Calculated properties

1. ZnAlBiTe (space group No. 160): HSE06 hybrid DFT calculated smallest direct gap 0.944 eV
2. LiSb3O4Cl2 (space group No. 38), (100) in-plane biaxial strain of +3%: AM05 calculated smallest direct gap 2.366 eV
3. magnesium metavanadate (space group No. 12), (001) plane strained biaxially by +1.6%, remaining dimensions unchanged: r2SCAN meta-GGA (remark: doubtful: this method may have relaxed the cell to another structure than the given one) calculated smallest direct gap 3.097 eV
4. Sc2GaAlN4 (space group No. 12), at 4 GPa: DFT-LDA calculated smallest direct gap 1.544 eV
5. silver orthothiophosphate (space group No. 31), (001) in-plane biaxial strain of +1%: DFT-LDA calculated smallest direct gap 1.242 eV; vs lab value: unstrained Ag3PS4 (Pmn21): band gap 2.43 eV (powder, diffuse reflectance)
6. Cd3Zn2Se2Te3 (space group No. 44), (010) plane strained biaxially by +2%, remaining dimensions unchanged: HSE06 hybrid DFT calculated smallest direct gap 1.323 eV, energy relative to the unstrained cell 7.734 meV/atom, mean in-plane stress, positive in tension 1.971 GPa
7. Ga4AlP2As3 (space group No. 160): B3LYP calculated smallest direct gap 2.104 eV
8. InGaB2N4 (space group No. 38), +3.6% [010] uniaxial strain, lateral dimensions fixed: TASK calculated smallest direct gap 2.469 eV
9. Be2Cd3STe4 (space group No. 44), at 2 GPa: DFT (PBEsol) calculated smallest direct gap 1.066 eV
10. Cu4Zn2Sn2Se7S (space group P1): optB86b-vdW+U (remark: doubtful: the gap is so narrow that the bands may be crossed or inverted) calculated smallest direct gap 0.091 eV
11. SiSe2 (space group I-42d), on the lattice of SiS2: HSE06 hybrid DFT calculated smallest direct gap 2.509 eV
12. ilmenite-type ZnSnO3 (space group R-3), -1.5% biaxial strain in the (0001) plane: r2SCAN meta-GGA calculated smallest direct gap 2.373 eV; vs lab value: unstrained ZnSnO3 (R-3): band gap 3.7 eV (powder, optical absorption)
13. La2YLuO6 (space group No. 14): r2SCAN meta-GGA calculated smallest direct gap 4.794 eV
14. scandium orthoarsenate (space group No. 88): r2SCANh calculated smallest direct gap 5.570 eV
15. Mg2In3GaO8 (space group R-3m), -2.4% biaxial strain in the (11-20) plane: HSE06 hybrid DFT calculated smallest direct gap 3.760 eV
16. Pb2AlNbO6 (space group No. 225): DD-PBE0 calculated smallest direct gap 4.147 eV